Compound & Space group & System & Method & Remark & Result & experiment \\
\hline
monoclinic CaMg$_3$Se$_4$ & Cm & at 1 GPa & DFT (PBEsol) & - & volume 25.4 Å³ per atom & - \\
Pb2Sn2HgTe5 & Cm & - & PET-MAD-S 1.6 (machine-learned potential) & without LO-TO splitting & highest optical phonon frequency at Γ 173 cm^-1 & - \\
TiGeO4 & Cmmm & at 5 GPa & TPSSh & - & calculated direct band gap 2.320 eV & - \\
monoclinic S$_6$Sn$_2$Zr & C2/m & - & rVV10 & - & unit cell dimension a 13.28 Å; length of lattice vector b 3.719 Å; unit cell dimension c 8.859 Å; density ρ 4.066 g cm⁻³; mean nearest-neighbor separation 2.601 Å; interaxial angle β in the conventional cell 103.5 deg & - \\
orthorhombic strontium peroxide (SrO$_2$) & Immm & - & r2SCAN meta-GGA & - & volume 15.3 Å³ per atom & SrO2 (I4/mmm): volume = 13.76 Å³/atom (diffraction) \\
rhombohedral Pd$_2$SbSr & R-3m & - & PET-OMAD-S (machine-learned potential) & - & volume 23.3 Å³ per atom & - \\
HgInBr & F-43m & - & DFT-LDA & - & volume 30.7 Å³ per atom & - \\
MgPtSn & F-43m & - & MS1 & - & D(E) averaged from about 0.2 eV below to about 0.2 eV above E$_F$ 0.418 states/eV per atom; ⟨v$_F$⟩ 9.826 10⁵ m/s & - \\
cubic BaBiNa & F-43m & - & vdW-DF-C09 & - & calculated band gap 0.77 eV & - \\
tetragonal GdSc$_4$ & I4/mmm & - & HSE06 hybrid DFT & - & calculated band gap 0.00 eV & - \\
triclinic F$_2$O$_2$Pd & P-1 & - & r2SCAN+rVV10 & doubtful & directionally averaged hole effective mass (harmonic mean) 3.603 m_0 & - \\
cubic ordered In$_{0.25}$Ga$_{0.75}$Sb & P-43m & - & PET-OMat-S+D3(BJ) (machine-learned potential) & - & Voigt–Reuss–Hill shear modulus 24.87 GPa; modulus of elasticity (Hill average) 63.38 GPa; C$_{11}$ 68.71 GPa; C$_{12}$ 35.87 GPa; C$_{44}$ 32.84 GPa; Hill-averaged Poisson ratio 0.274 & - \\
orthorhombic InMg$_3$Ni$_2$Rh$_2$ & Fmmm & +1.5% biaxial strain in the (100) plane & r2SCAN meta-GGA & - & unit cell dimension a 6.168 Å; length of lattice vector b 8.708 Å; unit cell dimension c 8.839 Å; density ρ 7.148 g cm⁻³; mean nearest-neighbor separation 2.668 Å; d$_{min}$(Rh–first shell) 2.668 Å & - \\
trigonal Cd$_3$Ir$_2$ & P-3m1 & - & HSE06 hybrid DFT & - & frequency of the lowest Γ-point optical mode (negative values denote imaginary frequencies) 80.44 cm^-1 & - \\
monoclinic HfS$_3$SeSn & Cm & on the lattice of HfPtS3Se & r2SCAN+D3(BJ) & - & mean nearest-neighbor separation 2.555 Å; average nearest-neighbor distance at the 6-coordinate Sn site 2.596 Å & - \\
GaAl3As2Sb2 & Cm & - & r2SCAN meta-GGA & - & average nearest-neighbor distance around Sb (CN = 4) 2.621 Å & - \\
MgGa4O7 & C2/c & at 6 GPa & r2SCAN meta-GGA & without LO-TO splitting & highest optical phonon frequency at Γ 827 cm^-1 & - \\
orthorhombic Cu$_3$Pd$_3$V$_2$ & C222 & - & PBEsol+SOC & not the ground state & magnetic moment per atom 0.26 Bohr magnetons per atom & - \\
CsCl-type ruthenium aluminide & - & -4.5% uniaxial strain along [111] & r2SCAN+rVV10 & - & D(E) averaged from about 0.2 eV below to about 0.2 eV above E$_F$ 0.712 states/eV per atom; ⟨v$_F$⟩ 6.011 10⁵ m/s; directionally averaged bare plasma frequency 8.173 eV; Drude ħω_p (ab-plane component) 8.108 eV; ħω_p,c 8.300 eV; direction-averaged ρλ 5.536 10⁻¹⁶ Ω m² & - \\
cubic strontium aluminate (SrAl$_2$O$_4$) & Fd-3m & - & r2SCAN meta-GGA & - & frequency of the lowest Γ-point optical mode (negative values denote imaginary frequencies) 140.8 cm^-1 & - \\
c-boron nitride & - & - & r2SCAN+rVV10 & - & volume 5.9 Å³ per atom & volume = 5.91 Å³/atom (diffraction) \\
orthorhombic CdFe$_3$ & Cmmm & - & PET-OMat-S (machine-learned potential) & doubtful: the cells may differ in a second way, such as a distortion that only some of them made, so their differences needn't come from the stated change & volume 14.0 Å³ per atom & - \\
CsLiZnO2 & P3m1 & - & DFT (PBEsol) & - & static dielectric constant ε$_0$ 13.2 & - \\
TaMo2 & Cmcm & - & SevenNet-0 (machine-learned potential) & - & volume 16.7 Å³ per atom & - \\